Calculated properties

- rhombohedral Sr3CaHfO6 (R-3c): DFT (r2SCAN) E_form -3.3 eV atom⁻¹
- Cs3Au2F9 (C2/m): DFT (r2SCAN) net magnetic moment μ 0.0 μ_B/atom
- orthorhombic TlH2SI (Pmma): r2SCAN+rVV10 ρ 4.24 g/cm3, formation energy with respect to competing phases 58 meV per atom, cohesion energy 2.65 eV atom⁻¹
- tetragonal CsLiO (I4/mmm): DFT (r2SCAN) net magnetic moment μ 0.0 μ_B/atom
- orthorhombic VO (Pmmn): r2SCAN+U+rVV10 computed minimum direct band gap 2.68 eV
- orthorhombic BaHo2NiO5 (Immm): DFT (PBE) cell volume per atom 14 Å³/atom [measured: volume 13.66 Å³/atom (diffraction)]
- monoclinic Ti2WO7 (P2_1/m): r2SCAN+rVV10 ρ 5.57 g/cm3, formation energy with respect to competing phases 50 meV per atom, cohesion energy 6.73 eV atom⁻¹
- trigonal HSi2O3Cl (P3): r2SCAN+rVV10 ρ 1.87 g/cm3, formation energy with respect to competing phases 37 meV per atom, cohesion energy 5.29 eV atom⁻¹
- Fe8O9 (P-3): r2SCAN+U E_form -1.5 eV atom⁻¹
- cubic Cs2CaMgF6 (Fm-3m): hybrid DFT (HSE06) computed minimum direct band gap 9.38 eV, ρ 4.44 g/cm3, formation energy with respect to competing phases 19 meV per atom
- monoclinic LaB2O4Cl (C2): hybrid DFT (HSE06) computed bandgap energy 6.6 eV
- orthorhombic BaCu2SnS4 (Ama2): DFT (r2SCAN) net magnetic moment μ 0.0 μ_B/atom
- cubic LiAg2FeF6 (Fm-3m): r2SCAN+U largest atom-resolved magnetic moment 4.08 μB, magnetization 0.00 T, magnetic energy difference ΔE = E_other − E_FM (lowest-energy other order) -1 meV per magnetic atom
- trigonal LiLu2PS2 (P-3m1): r2SCAN+rVV10 cell volume per atom 20 Å³/atom
- Ni5Ga3 (Cmmm): DFT (r2SCAN) ρ 9.08 g/cm3, formation energy with respect to competing phases -4 meV per atom, cohesion energy 4.33 eV atom⁻¹, electronic DOS g(E_F) 0.48 per eV per atom
- Pd3S4Cl2 (C2/m): r2SCAN+rVV10 computed minimum direct band gap 0.90 eV
- BaVO2N (P4mm): r2SCAN+rVV10 E_form -2.4 eV atom⁻¹
- PbBiO2I (C2/m): DFT (r2SCAN) cell volume per atom 23 Å³/atom
- TiCoGe (P-62m): DFT (r2SCAN) cell volume per atom 14 Å³/atom
- tetragonal Co2NbO6 (P4_2/mnm): DFT (r2SCAN) cell volume per atom 10 Å³/atom
- tetragonal MnCo2NiC (P4/mmm): DFT (r2SCAN) ρ 7.57 g/cm3, formation energy with respect to competing phases 87 meV per atom, cohesion energy 5.02 eV atom⁻¹, electronic DOS g(E_F) 0.25 per eV per atom
- tetragonal RbKLaTaO5 (P4/nmm): DFT (r2SCAN) E_form -3.0 eV atom⁻¹
- monoclinic Na3InO3 (C2/m): DFT (PBE) net magnetic moment μ 0.0 μ_B/atom
- hexagonal CrBe4Al (P6_3mc): DFT (PBEsol) cell volume per atom 9 Å³/atom